{"compound": "GeSiN2O", "space_group": "P1", "system": "P1 order with 52% unlike pairs", "method": "MS2", "computed band gap Eg [eV]": 3.83}
{"compound": "Zn7CdS8", "space_group": "P3m1", "method": "LDA", "volume [Å3/atom]": 19.6}
{"compound": "In2SbAsSeTe5", "space_group": "Pm", "method": "r2SCAN+D3(BJ)", "remark": "doubtful", "DOS within ~0.2 eV of EF [states/eV per atom]": 0.198}
{"compound": "CoZn2WO6", "space_group": "R3", "method": "r2SCAN", "net magnetic moment μ [μB/atom]": 0.00}
{"compound": "Sc2GaN3", "space_group": "P-3m1", "system": "on the lattice of Sc2AlN3", "method": "PBEsol", "mean nearest-neighbor separation [Å]": 2.159, "mean bond length between the Ga site and its 6 nearest neighbours [Å]": 2.129}
{"compound": "Ca3PSb", "space_group": "Pmm2", "method": "PBEsol", "volume [Å3/atom]": 33.7}
{"compound": "SnSiO4", "space_group": "P2", "method": "SevenNet-l3i5+D3(BJ) (machine-learned potential)", "lowest optical-branch frequency at the BZ center (negative for an imaginary mode) [1/cm]": 38.68}
{"compound": "Mg2AlGa3O8", "space_group": "R-3m", "method": "mBJ", "harmonic mean of the directional hole effective masses [m₀]": 1.701}
{"compound": "LiPSe2", "space_group": "Cc", "method": "PBE", "elastic Debye temperature θD [K]": 224.9}
{"compound": "Nb2WMo2", "space_group": "R-3m", "system": "-2% biaxial strain in the (0001) plane", "method": "LAK", "DOS within ~0.2 eV of EF [states/eV per atom]": 0.477}
{"compound": "lutetium nickel borocarbide", "space_group": "I4/mmm", "method": "PBE", "DOS within ~0.2 eV of EF [states/eV per atom]": 0.507}
{"compound": "Cu2Se", "space_group": "Pn-3m", "measured": "Cu2Se (F-43m): volume = 16.60 Å³/atom (diffraction)", "method": "PBEsol", "volume [Å3/atom]": 22.7}
{"compound": "B4NPAs2", "space_group": "Pmm2", "system": "at 1.5 GPa", "method": "HSE06", "computed band gap Eg [eV]": 0.00}
{"compound": "PbSiGe2", "space_group": "P-4m2", "method": "PBE", "remark": "doubtful: it includes the strain energy of another functional's geometry", "heat of formation [eV atom⁻¹]": 0.23}
{"compound": "HfSi3C2Ge2", "space_group": "P3m1", "method": "LDA", "DOS within ~0.2 eV of EF [states/eV per atom]": 0.282}
{"compound": "Ba2SrHf3O9", "space_group": "P-3m1", "method": "PBE", "D_calc [g/cc]": 7.892, "mean nearest-neighbor separation [Å]": 2.260, "lattice parameter along the a axis [Å]": 5.914, "c lattice constant [Å]": 7.238, "mean bond length between the Hf site and its 6 nearest neighbours [Å]": 2.090}
{"compound": "MoAs", "space_group": "I41md", "system": "on the lattice of NbAs", "method": "LAK", "DOS within ~0.2 eV of EF [states/eV per atom]": 0.643, "⟨vF⟩ [10⁵ m/s]": 3.784}
{"compound": "Ba3P", "space_group": "P63/mcm", "method": "PBEsol", "DOS within ~0.2 eV of EF [states/eV per atom]": 1.186}
{"compound": "NbWS4", "system": "isolated sheet", "method": "PBE", "DOS within ~0.2 eV of EF [states/eV per atom]": 0.443, "average in-plane Young's modulus Y2D [N/m]": 113.5}
{"compound": "CdSnGe2O7", "space_group": "C2", "system": "+2% uniaxial strain along [100], other dimensions held", "method": "r2SCAN", "harmonic mean of the directional hole effective masses [m₀]": 2.466, "strain energy per atom [meV per atom]": 3.091, "uniaxial tensile stress (negative in compression) [GPa]": 4.273}
{"compound": "Bi2Te3", "space_group": "R-3m", "measured": "volume = 33.87 Å³/atom (diffraction)", "method": "LDA", "volume [Å3/atom]": 32.8}
{"compound": "Y6ScInN8", "space_group": "C2/m", "system": "+2.25% uniaxial strain along [001]", "method": "r2SCAN+rVV10", "electron band mass [m₀]": 0.28}
{"compound": "Pt4GeSi3", "space_group": "P21", "method": "PET-OMat-S (machine-learned potential)", "remark": "without LO-TO splitting", "highest Γ-point phonon frequency [1/cm]": 394}
{"compound": "Ga2Al2SbAs3", "space_group": "Fmm2", "system": "at 3 GPa", "method": "HSE06@PBE", "computed direct band gap [eV]": 1.518}
{"compound": "Fe2Co3Ni3", "space_group": "P4mm", "method": "EAM (force field)", "stiffness matrix element C44 [GPa]": 107.5, "Poisson's ratio (Hill)": 0.333, "isotropic aggregate VP [km/s]": 5.283, "S-wave velocity of the polycrystalline material [km/s]": 2.647, "elastic Debye temperature θD [K]": 395.3}
{"compound": "InGa2P3", "space_group": "R3", "system": "at 3 GPa", "method": "TASK", "harmonic mean of the directional hole effective masses [m₀]": 0.304}
{"compound": "Zr4HfSe10", "space_group": "Immm", "method": "r2SCAN+D3(BJ)", "computed band gap Eg [eV]": 0.00}
{"compound": "B2 ZrRu", "space_group": "Pm-3m", "system": "-2.4% biaxial strain in the (001) plane", "method": "PET-OMAD-S (machine-learned potential)", "lowest optical-branch frequency at the BZ center (negative for an imaginary mode) [1/cm]": 191.8}
{"compound": "hafnium orthosilicate", "space_group": "F-43m", "method": "HSE06@PBE", "computed direct band gap [eV]": 6.378}
{"compound": "L12 Pt3Fe", "space_group": "Pm-3m", "method": "PET-OMat-S (machine-learned potential)", "remark": "not the ground state; without LO-TO splitting", "highest Γ-point phonon frequency [1/cm]": 180}
{"compound": "La5Si3", "space_group": "I4/mcm", "method": "r2SCAN+D3(BJ)", "DOS within ~0.4 eV of EF [states/eV per atom]": 0.882}
{"compound": "Mn2CoAu", "space_group": "P4/mmm", "method": "PBEsol", "remark": "not the ground state", "lattice parameter along the a axis [Å]": 2.964, "D_calc [g/cc]": 11.13, "mean nearest-neighbor separation [Å]": 2.557, "shortest Co nearest-neighbour distance [Å]": 2.500, "maximum first-shell bond length around cobalt [Å]": 2.500}